| crystal | symmetry | system | observed | theory | result |
|---|---|---|---|---|---|
| aluminum arsenide | - | +1% [111] uniaxial strain | unstrained AlAs (cubic, F-43m): smallest direct gap = 2.95 eV | GW (G₀W₀@PBE) | theoretical minimum direct energy gap 2.893 eV |
| Al4P3N | P-43m | - | - | LDA | ΔE_f -0.7 eV/atom |
| hcp lanthanum | P63/mmc | (10-10)-plane biaxial strain: -2.25%, cell clamped out of plane | - | PET-MAD-S 1.6 (machine-learned potential) | strain energy per atom 7.187 meV/atom; mean biaxial stress (tension positive) -1.323 GPa |
| α-zirconium | P63/mmc | at 3 GPa | - | PBE | near-Fermi-level density of states (DOS, window half-width ≈ 0.2 eV) 1.012 states/eV per atom; Fermi velocity averaged over the Fermi surface 3.340 10⁵ m/s |
| ordered Ta0.5Nb0.5C | P4/mmm | - | - | r2SCAN | mean atomic volume 11 Å^3/atom |
| zinc blende boron nitride | - | -2% [110] uniaxial strain | BN (hexagonal (h-BN), P63/mmc): smallest direct gap = 6.4 eV (film, 300 K, photocurrent spectroscopy) | HSE06 | theoretical minimum direct energy gap 10.27 eV |
| CsAu3Te2 | P-3m1 | - | - | PBEsol | directional harmonic mean hole mass ⟨1/m_h*⟩⁻¹ 0.607 mₑ; Hill shear modulus 5.39 GPa; VRH-averaged elastic modulus E 14.09 GPa; elastic stiffness coefficient c11 21.46 GPa; elastic stiffness coefficient c12 9.72 GPa |
| zinc blende aluminum phosphide | - | (001)-plane biaxial strain: +2.4%, cell clamped out of plane | - | PBE+D3 | strain energy per atom 13.42 meV/atom; mean biaxial stress (tension positive) 4.147 GPa |